Calculated properties

Task: estimate the DFT-PBEsol result for SnGe2N4 in Imma (biaxially strained by +0.5% in the (010) plane).
Answer: calculated energy gap 0.71 eV

Q: What does DFT-PBEsol give for Cr3N2 in R-3m (-1.6% [1-100] uniaxial strain)?
A: The calculated energy gap is 0.00 eV.

Q: What does HSE12s+SOC give for Zr3S2Se3Te in P3m1?
A: The calculated energy gap is 0.00 eV.

Q: What does GW (G0W0@r2SCAN) give for Ga2AlN3 in I-4m2 (at 5 GPa)?
A: The calculated energy gap is 4.25 eV.
As measured, Ga2AlN3 (alloy, P63mc) has a band gap of 4.09 eV (film, photoluminescence peak).

Task: estimate the TASK result for ordered ZnSe0.125Te0.875 in P3m1 (biaxially strained by -2% in the (10-10) plane).
Answer: calculated energy gap 1.87 eV

Task: estimate the DFT-HSE06 result for NbFeNiSi2 in I-4m2.
Answer: calculated energy gap 0.00 eV

Q: What does optPBE-vdW give for Cr2Pt in Fd-3m?
A: The calculated energy gap is 0.00 eV.

Task: estimate the DFT-HSE06 result for IrRhPt10 in I4/mmm.
Answer: calculated energy gap 0.00 eV

Q: What does DFT-PBEsol give for PtNi2Al in I-4m2?
A: The calculated energy gap is 0.00 eV.

Task: estimate the HSE06+D3 result for SrOBr in C2/m (at 6 gigapascals).
Answer: calculated energy gap 4.50 eV

Q: What does DFT-HSE06 give for Sr2Cu2SSeF2 in P4mm?
A: The calculated energy gap is 2.69 eV.

Q: What does rVV10 give for SrMgAsI in R-3m?
A: The calculated energy gap is 1.76 eV.